At the r²SCAN+rVV10 level, ZnTi(BO$_{3}$)$_{2}$ in R$\bar{3}$ shows a calculated band gap of 3.08 eV.
At the r²SCAN+rVV10 level, NaSnVO4 in Cmcm shows a calculated band gap of 2.05 eV.
According to HSE06, magnesium indium selenide (MgIn$_{2}$Se$_{4}$) in P2$_{1}$/m has a calculated band gap of 1.90 eV.
According to r²SCAN, Fe3RuN in Pm-3m has a calculated band gap of 0.00 eV.
According to HSE06, TiPN$_{3}$ in Amm2 has a calculated band gap of 1.73 eV.
At the r²SCAN level, Hf$_{3}$CBi in Cmcm shows a calculated band gap of 0.00 eV.
At the DD-r²SCANH with spin-orbit coupling level, CsCu$_{3}$S$_{2}$ in P$\bar{3}$m1 shows a calculated band gap of 3.04 eV.
At the HSE06 level, rubidium dititanate (Rb$_{2}$Ti$_{2}$O$_{5}$) in C2/m shows a calculated band gap of 5.14 eV.
According to HSE06, Cs$_{2}$Sn$_{2}$O$_{3}$ in P2$_{1}$ has a calculated band gap of 2.89 eV.
According to HSE06, K3PO2S2 in Pnma has a calculated band gap of 4.85 eV.
At the optB86b-vdW level, ordered PdTe$_{0.5}$Se$_{0.5}$ in R3m shows a calculated band gap of 0.00 eV.
According to HSE06, Ge(NH2)2 in Pbcn has a calculated band gap of 1.74 eV.
According to an optimally tuned hybrid with spin-orbit coupling, yttrium(III) iodide (YI$_{3}$) in R$\bar{3}$ has a calculated band gap of 4.57 eV.
According to HSE06, PbTiF6 in R-3 has a calculated band gap of 6.00 eV.
At the HSE06 level, CaB$_{2}$S$_{4}$ in I$\bar{4}$ shows a calculated band gap of 4.43 eV.
At the r²SCAN level, La$_{2}$C$_{2}$Cl in C2/m shows a calculated band gap of 0.00 eV.
According to r²SCAN, PbZr(PO$_{4}$)$_{2}$ in I$\bar{4}$m2 has a calculated band gap of 2.04 eV.
In experiments on SrBiO2Cl (Cmcm), the band gap is 3.5 eV (powder). At the HSE06 level, SrBiO$_{2}$Cl in Cmcm shows a calculated band gap of 4.49 eV.
At the HSE06 level, TaHSe$_{2}$ in R3m shows a calculated band gap of 2.23 eV.
According to PBEsol, Lu$_{3}$AlS$_{6}$ in R3 has a calculated band gap of 2.03 eV.
At the r²SCAN+rVV10 level, K2PtBr4 in P4/mmm shows a calculated band gap of 1.65 eV.
According to HSE06, niobium(V) oxybromide (NbOBr$_{3}$) in P$\bar{4}$2$_{1}$m has a calculated band gap of 3.00 eV.
At the HSE06 level, LiH in P63/mmc shows a calculated band gap of 5.34 eV.
According to HSE06, K$_{3}$HTe in Pm$\bar{3}$m has a calculated band gap of 3.90 eV.
At the HSE06 level, Tl$_{4}$CaO$_{3}$ in R$\bar{3}$m shows a calculated band gap of 1.38 eV.
At the HSE06 level, BiScBr$_{6}$ in R$\bar{3}$ shows a calculated band gap of 3.24 eV.
According to HSE06, Sr$_{2}$RhTaO$_{6}$ in I4/m has a calculated band gap of 3.03 eV.
At the r²SCAN level, KCu$_{2}$S$_{2}$ in Pnnm shows a calculated band gap of 0.00 eV.
At the HSE06 level, magnesium orthotellurate (Mg$_{3}$TeO$_{6}$) in R3 shows a calculated band gap of 5.04 eV.
According to HSE06, Aurivillius-phase barium bismuth tantalate in I4/mmm has a calculated band gap of 3.53 eV.
At the r²SCAN+rVV10 level, Cs$_{2}$Ag$_{2}$Cl in P4/mmm shows a calculated band gap of 0.00 eV.
Measurements on TiO2 (C2/m) find a band gap of 3.0 eV (TiO2 (B), n-type). At the HSE06 level, titania(B) in C2/m shows a calculated band gap of 4.38 eV.